First-principles data

When InBN2 (space group P-4m2, no. 115) (-1% biaxial strain in the (001) plane) is calculated with GW (G₀W₀@PBE), the calculated smallest valence-to-conduction band gap at the same k-point is 1.494 eV.
As measured, TiO2 (I41/amd) at ambient pressure has a volume of 11.17 Å³/atom (diffraction). When anatase (TiO2) (at 4.5 GPa) is calculated with DFT-PBEsol, the volume per atom is 11 A^3/atom.